- Se3Zr in P21/m, #11, -1.5% equibiaxial strain in (001): vdW-DF-cx (remark: doubtful: the gap is so narrow that the bands may be crossed or inverted) calculated smallest valence-to-conduction band gap at the same k-point 0.404 eV
- cotunnite HfO2 in Pnma, +2.4% biaxial strain in the (001) plane: DFT-PBEsol calculated smallest valence-to-conduction band gap at the same k-point 3.375 eV [experimental value: unstrained HfO2 (monoclinic, P21/c): smallest direct gap = 5.61 eV (powder, 300 K, diffuse reflectance)]
- Al3GaSb2Bi2 in Fmm2, -3% uniaxial strain along [010], other dimensions held: revTPSS calculated smallest valence-to-conduction band gap at the same k-point 0.341 eV
- Al6AsP2Sb3 in P3m1, #156: HISS calculated smallest valence-to-conduction band gap at the same k-point 1.265 eV